cubic Ga₇AlSb₈ (F4̄3m) (temperature: 300) was studied in Boltzmann equation in PET-MAD, on a structure that the potential relaxed and DFT didn't, where its mean lattice thermal conductivity at 300 K by the Boltzmann equation in a learned potential equals 38.77 W/(m K), its lattice thermal conductivity in its best direction at 300 K by the Boltzmann equation in a learned potential equals 38.77 W/(m K), its lattice thermal conductivity in its worst direction at 300 K by the Boltzmann equation in a learned potential equals 38.77 W/(m K), its ratio of the best direction's lattice thermal conductivity to the worst's at 300 K by the Boltzmann equation in a learned potential equals 1.00, its mean lattice thermal conductivity with one isotope of each element at 300 K by the Boltzmann equation in a learned potential equals 39.79 W/(m K) and its mean width of the phonons, as a share of their frequency, at 300 K by the Boltzmann equation in a learned potential equals 0.60 %.
SrMgCrF7 (P21/c) (temperature: 300) was studied in Boltzmann equation in PET-OMat, on a structure that the potential relaxed and DFT didn't (remark: without scattering by spins), where its mean lattice thermal conductivity at 300 K by the Boltzmann equation in a learned potential equals 0.98 W/(m K), its lattice thermal conductivity in its best direction at 300 K by the Boltzmann equation in a learned potential equals 1.06 W/(m K), its lattice thermal conductivity in its worst direction at 300 K by the Boltzmann equation in a learned potential equals 0.85 W/(m K), its ratio of the best direction's lattice thermal conductivity to the worst's at 300 K by the Boltzmann equation in a learned potential equals 1.25, its mean lattice thermal conductivity with one isotope of each element at 300 K by the Boltzmann equation in a learned potential equals 0.98 W/(m K) and its lattice thermal conductivity along a at 300 K by the Boltzmann equation in a learned potential equals 0.86 W/(m K).
cubic In₄GeS₄ (Pa3̄) (temperature: 300) was studied in Boltzmann equation in PET-MAD, on a structure that the potential relaxed and DFT didn't, where its mean lattice thermal conductivity at 300 K by the Boltzmann equation in a learned potential equals 3.90 W/(m K), its lattice thermal conductivity in its best direction at 300 K by the Boltzmann equation in a learned potential equals 3.90 W/(m K), its lattice thermal conductivity in its worst direction at 300 K by the Boltzmann equation in a learned potential equals 3.90 W/(m K), its ratio of the best direction's lattice thermal conductivity to the worst's at 300 K by the Boltzmann equation in a learned potential equals 1.00, its mean lattice thermal conductivity with one isotope of each element at 300 K by the Boltzmann equation in a learned potential equals 3.91 W/(m K) and its mean width of the phonons, as a share of their frequency, at 300 K by the Boltzmann equation in a learned potential equals 1.09 %.
monoclinic Mn₅O₈ (C2/m) (temperature: 300) was studied in Boltzmann equation in PET-OMat, on a structure that the potential relaxed and DFT didn't, where its mean lattice thermal conductivity at 300 K by the Boltzmann equation in a learned potential equals 8.55 W/(m K), its lattice thermal conductivity in its best direction at 300 K by the Boltzmann equation in a learned potential equals 9.99 W/(m K), its lattice thermal conductivity in its worst direction at 300 K by the Boltzmann equation in a learned potential equals 5.83 W/(m K), its ratio of the best direction's lattice thermal conductivity to the worst's at 300 K by the Boltzmann equation in a learned potential equals 1.71, its mean lattice thermal conductivity with one isotope of each element at 300 K by the Boltzmann equation in a learned potential equals 8.56 W/(m K) and its mean width of the phonons, as a share of their frequency, at 300 K by the Boltzmann equation in a learned potential equals 1.36 %.
In the lab, AgGaSe2 (I-42d) shows a thermal conductivity of 0.011 W/(cm K) (chalcopyrite, single crystal). Within Boltzmann equation in PET-MAD, on a structure that the potential relaxed and DFT didn't, AgGaSe2 (I-42d) (temperature: 300) is found to have a mean lattice thermal conductivity at 300 K by the Boltzmann equation in a learned potential of 0.91 W/(m K), a lattice thermal conductivity in its best direction at 300 K by the Boltzmann equation in a learned potential of 0.97 W/(m K), a lattice thermal conductivity in its worst direction at 300 K by the Boltzmann equation in a learned potential of 0.79 W/(m K), a ratio of the best direction's lattice thermal conductivity to the worst's at 300 K by the Boltzmann equation in a learned potential of 1.22, a mean lattice thermal conductivity with one isotope of each element at 300 K by the Boltzmann equation in a learned potential of 0.92 W/(m K) and a mean width of the phonons, as a share of their frequency, at 300 K by the Boltzmann equation in a learned potential of 4.38 %.
monoclinic Sr₂ZnAsN (P2₁/m) (temperature: 300) was studied in Boltzmann equation in PET-MAD, on a structure that the potential relaxed and DFT didn't, where its mean lattice thermal conductivity at 300 K by the Boltzmann equation in a learned potential equals 3.52 W/(m K), its lattice thermal conductivity in its best direction at 300 K by the Boltzmann equation in a learned potential equals 4.91 W/(m K), its lattice thermal conductivity in its worst direction at 300 K by the Boltzmann equation in a learned potential equals 2.46 W/(m K), its ratio of the best direction's lattice thermal conductivity to the worst's at 300 K by the Boltzmann equation in a learned potential equals 2.00, its mean lattice thermal conductivity with one isotope of each element at 300 K by the Boltzmann equation in a learned potential equals 3.55 W/(m K) and its mean width of the phonons, as a share of their frequency, at 300 K by the Boltzmann equation in a learned potential equals 1.71 %.
As measured, MgAl2O4 (Fd-3m) has a thermal conductivity of 0.15 W/(cm K) (spinel, single crystal, 298 K). Within Boltzmann equation in PET-MAD, on a structure that the potential relaxed and DFT didn't, magnesium aluminate spinel (Fd3̄m) (temperature: 300) is found to have a mean lattice thermal conductivity at 300 K by the Boltzmann equation in a learned potential of 33.59 W/(m K), a lattice thermal conductivity in its best direction at 300 K by the Boltzmann equation in a learned potential of 33.59 W/(m K), a lattice thermal conductivity in its worst direction at 300 K by the Boltzmann equation in a learned potential of 33.59 W/(m K), a ratio of the best direction's lattice thermal conductivity to the worst's at 300 K by the Boltzmann equation in a learned potential of 1.00, a mean lattice thermal conductivity with one isotope of each element at 300 K by the Boltzmann equation in a learned potential of 34.04 W/(m K) and a mean width of the phonons, as a share of their frequency, at 300 K by the Boltzmann equation in a learned potential of 0.79 %.
rhombohedral Ca₄HfO₆ (R3̄c) (temperature: 300) was studied in Boltzmann equation in PET-MAD, on a structure that the potential relaxed and DFT didn't, where its mean lattice thermal conductivity at 300 K by the Boltzmann equation in a learned potential equals 2.23 W/(m K), its lattice thermal conductivity in its best direction at 300 K by the Boltzmann equation in a learned potential equals 3.15 W/(m K), its lattice thermal conductivity in its worst direction at 300 K by the Boltzmann equation in a learned potential equals 1.77 W/(m K), its ratio of the best direction's lattice thermal conductivity to the worst's at 300 K by the Boltzmann equation in a learned potential equals 1.78, its mean lattice thermal conductivity with one isotope of each element at 300 K by the Boltzmann equation in a learned potential equals 2.23 W/(m K) and its mean width of the phonons, as a share of their frequency, at 300 K by the Boltzmann equation in a learned potential equals 5.57 %.
Within Boltzmann equation in PET-MAD, on a structure that the potential relaxed and DFT didn't, trigonal yttrium oxysulphide (Y₂O₂S) (P3̄m1) (temperature: 300) is found to have a mean lattice thermal conductivity at 300 K by the Boltzmann equation in a learned potential of 13.94 W/(m K), a lattice thermal conductivity in its best direction at 300 K by the Boltzmann equation in a learned potential of 15.44 W/(m K), a lattice thermal conductivity in its worst direction at 300 K by the Boltzmann equation in a learned potential of 10.94 W/(m K), a ratio of the best direction's lattice thermal conductivity to the worst's at 300 K by the Boltzmann equation in a learned potential of 1.41, a mean lattice thermal conductivity with one isotope of each element at 300 K by the Boltzmann equation in a learned potential of 14.00 W/(m K) and a mean width of the phonons, as a share of their frequency, at 300 K by the Boltzmann equation in a learned potential of 1.20 %.
Experiment gives ScBO3 (R-3c) a thermal conductivity of 23 W/(m K) (along c, 300 K, absolute steady-state longitudinal heat flow). calcite-type scandium borate (R3̄c) (temperature: 300) was studied in Boltzmann equation in PET-MAD, on a structure that the potential relaxed and DFT didn't, where its mean lattice thermal conductivity at 300 K by the Boltzmann equation in a learned potential equals 16.48 W/(m K), its lattice thermal conductivity in its best direction at 300 K by the Boltzmann equation in a learned potential equals 17.09 W/(m K), its lattice thermal conductivity in its worst direction at 300 K by the Boltzmann equation in a learned potential equals 16.18 W/(m K), its ratio of the best direction's lattice thermal conductivity to the worst's at 300 K by the Boltzmann equation in a learned potential equals 1.06, its mean lattice thermal conductivity with one isotope of each element at 300 K by the Boltzmann equation in a learned potential equals 16.63 W/(m K) and its mean width of the phonons, as a share of their frequency, at 300 K by the Boltzmann equation in a learned potential equals 1.24 %.
tetragonal TiSi₂O₆ (P4₂/mnm) (temperature: 300) was studied in Boltzmann equation in PET-MAD, on a structure that the potential relaxed and DFT didn't, where its mean lattice thermal conductivity at 300 K by the Boltzmann equation in a learned potential equals 15.36 W/(m K), its lattice thermal conductivity in its best direction at 300 K by the Boltzmann equation in a learned potential equals 17.59 W/(m K), its lattice thermal conductivity in its worst direction at 300 K by the Boltzmann equation in a learned potential equals 14.24 W/(m K), its ratio of the best direction's lattice thermal conductivity to the worst's at 300 K by the Boltzmann equation in a learned potential equals 1.24, its mean lattice thermal conductivity with one isotope of each element at 300 K by the Boltzmann equation in a learned potential equals 15.48 W/(m K) and its mean width of the phonons, as a share of their frequency, at 300 K by the Boltzmann equation in a learned potential equals 1.65 %.
Measurements on ZrO2 (P21/c) find a thermal conductivity of 7.1 W/(m K) (monoclinic, ceramic, 298 K, undoped). Within Boltzmann equation in PET-MAD, on a structure that the potential relaxed and DFT didn't, monoclinic zirconium dioxide (ZrO₂) (P2₁/c) (temperature: 300) is found to have a mean lattice thermal conductivity at 300 K by the Boltzmann equation in a learned potential of 10.07 W/(m K), a lattice thermal conductivity in its best direction at 300 K by the Boltzmann equation in a learned potential of 10.99 W/(m K), a lattice thermal conductivity in its worst direction at 300 K by the Boltzmann equation in a learned potential of 8.61 W/(m K), a ratio of the best direction's lattice thermal conductivity to the worst's at 300 K by the Boltzmann equation in a learned potential of 1.28, a mean lattice thermal conductivity with one isotope of each element at 300 K by the Boltzmann equation in a learned potential of 10.17 W/(m K) and a mean width of the phonons, as a share of their frequency, at 300 K by the Boltzmann equation in a learned potential of 1.65 %.